Simulation summary

r²SCAN+rVV10 run on RaO (radium oxide) in F-43m finished: energy of formation = -2.49 eV/atom
r²SCAN run on double perovskite Sr₂CdWO₆ in P2₁/c finished: density = 6.90 g/cm³, energy above competing phases = -6 meV/atom, cohesive energy = 5.60 eV/atom
HSE run on LaTaO₄ (lanthanum orthotantalate) in P2₁ finished: volume = 13.7 Å³/atom; vs expt.: LaTaO4 (Cmc21): volume 13.63 Å³/atom (diffraction)
r²SCAN run on Ca₂HfO₄ in P-62m finished: volume = 12.8 Å³/atom